First-principles data

In the lab, Cu2O (Pn-3m) shows a volume of 12.97 Å³/atom (diffraction). With PBEsol+SOC, we obtain for Cu2O (Pn-3m) a volume per atom of 12.5 Å³ per atom.
Calculations on ordered In₀.₂Ga₀.₈As (No. 44) (+2% biaxial strain in the (001) plane) with AM05 yield a volume per atom of 24.9 Å³ per atom.
In the lab, unstrained GaN (P63mc) shows a volume of 11.52 Å³/atom (diffraction). Calculations on gallium nitride (+2.4% biaxial strain in the (11-20) plane) with GFN1-xTB (tight binding) yield a volume per atom of 13.4 Å³ per atom.
Calculations on B2 AlPd (Pm-3m) (-1.6% uniaxial strain along [110]) with PET-OMAD-S (machine-learned potential) yield a volume per atom of 14.0 Å³ per atom.